First-principles data

## BeSbF5 (#164)
r2SCAN+rVV10 results
volume: 15.7 Å³/atom

## YIrGe (#194)
DFT (PBE) results
volume: 19.6 Å³/atom

## Ba2MgCl6 (#14)
r2SCAN+rVV10 results
volume: 27.4 Å³/atom

## Cs2SnI6 (Fm-3m)
DFT (PBE) results
volume: 48.5 Å³/atom
experimental value: volume = 43.67 Å³/atom (293 K, diffraction)

## SrMgHf2O6 (R3)
PBE0 results
volume: 12.8 Å³/atom

## W6Ni16Be7 (#225)
r2SCAN meta-GGA results
volume: 10.6 Å³/atom

## Dy2PdPt3In2 (#115)
DFT (PBE) results
volume: 19.7 Å³/atom

## MnO2H (C2/m)
r2SCAN meta-GGA results
volume: 9.0 Å³/atom
experimental value: MnO2H (Pnma): volume = 8.72 Å³/atom (diffraction)